crystal & symmetry & system & theory & remark & result & measured \\
\hline
chalcopyrite copper indium diselenide & I$\bar{4}$2d & -1% axial strain in the [001] direction & DFT-PBE & - & calculated bandgap energy 0.00 eV & unstrained CuInSe2 (chalcopyrite, I-42d): band gap 1.02 eV (approximate) \\
RuPdSi$_{2}$ & Pmc2$_{1}$ & - & DFT-PBEsol & doubtful & N(E) within ~0.2 eV of E$_{F}$ 0.159 states/eV per atom & - \\
buetschliite (CaK$_{2}$C$_{2}$O$_{6}$) & - & (0001) in-plane biaxial strain of +3% & DFT-r2SCAN & doubtful & hole conductivity effective mass (directional harmonic mean) 2.521 m_e & - \\
NbAu$_{3}$Se$_{4}$ & P$\bar{4}$3m & - & DFT-PBE & without LO-TO splitting & top zone-centre optical mode 258 cm⁻¹ & - \\
Ni$_{5}$PdFeMn & Pmm2 & - & DFT-PBE & - & net magnetization 1.22 μB per atom & - \\
Ti$_{3}$Sr$_{2}$BaO$_{9}$ & P$\bar{3}$m1 & (0001) in-plane biaxial strain of +2% & MACE-MPA-0 (machine-learned potential) & - & V/N 12.9 A^3/atom & - \\
Ni$_{2}$Co$_{2}$RuSi$_{10}$ & R$\bar{3}$m & (0001) in-plane biaxial strain of -1% & SevenNet-0 (machine-learned potential) & - & V/N 13.4 A^3/atom & - \\
Ge3N4 & I-43d & -1.5% biaxial strain in the (110) plane & DFT-PBE & - & avg. in-plane stress (+ = tension) -6.066 GPa & - \\
TaPtSe4 & P2/m & - & r²SCAN+D3(BJ) & - & V/N 22.7 A^3/atom & - \\
WNbSe4 & P-3m1 & - & PBE+D3(BJ) & - & V/N 20.5 A^3/atom & - \\
CdSeMoO$_{6}$ & - & ultrathin sheet & WC & - & ionization potential 8.28 eV & - \\
PdSb2 & C2/c & -3.6% biaxial strain in the (001) plane & DFT-PBE & - & V/N 25.9 A^3/atom & unstrained PdSb2 (Pa-3): volume 22.45 Å³/atom (diffraction) \\